Simulation summary

compound  space group  system  experiment  method  remark  net magnetization [μ_B/atom]
Sr2Cr3As2O2  #119  -1% biaxial strain in the (001) plane  -  DFT (PBEsol)  -  0.37
MoVTe4  #187  -4.5% uniaxial strain along [1-100]  -  DFT-LDA  -  0.16
MnPd2Ga  Fm-3m  -  -  HSE06 hybrid DFT  -  1.15
VSeTe  #156  -  -  optB88-vdW  -  0.34
MnCu4In  #216  -  -  DFT (PBEsol)  -  0.67
MnRh2Ga  #225  -1.5% uniaxial strain along [001]  -  r2SCAN+rVV10  -  1.08
TiCoS2  #162  -  -  r2SCAN+rVV10  -  0.75
Mn2FeSn  P4/mmm  -  Mn2FeSn (alloy, P63/mmc): saturation moment per atom 1.045 μB (5 K, neutron powder diffraction)  PBEsol+SOC  -  1.53
VOsPt2  #123  -  -  rev-vdW-DF2+SOC  -  0.07
Heusler NbCo2Al  #225  +1.5% shear strain between [001] and [110]  unstrained NbCo2Al (Fm-3m): saturation moment per atom 0.3375 μB  DFT (PBEsol)  -  0.50
Fe2CoIr6  P-31m  +4.5% biaxial strain in the (0001) plane, other dimensions held  -  PBEsol+SOC  -  0.81
FeCo2Ir6  #162  -  -  DFT (PBEsol)  not the ground state  0.61
Fe4SbAs  #74  -  -  WC  -  1.34
Ti2V3CN4  #187  -  -  DFT-LDA  -  0.00
CoPt2Ni  C2/m  -  -  optPBE-vdW  -  0.86
RhPd3  I4/mmm  -  -  DFT (PBEsol)  doubtful: two programs disagree under PBEsol  0.28
Mg2NiO3  Immm  -1.5% uniaxial strain along [100]  -  OFR2  -  0.00
Hf2Mn3Fe  #166  +2% uniaxial strain along [0001]  -  r2SCAN meta-GGA  -  0.91
CuHg2As2O8  #2  -  -  B3LYP  -  0.08
Hg2Mn2S3Te  #6  -  -  HSEsol  -  0.00
Mn2CuSi  #123  -  -  DFT (PBEsol)  -  1.20
CuRhF4  #65  -  -  r2SCAN+D3(BJ)  -  0.00
VSe2  #160  at 4 GPa  -  MGGAC  -  0.33
CoNiGa2  P4/mmm  -  -  r2SCAN meta-GGA  -  0.28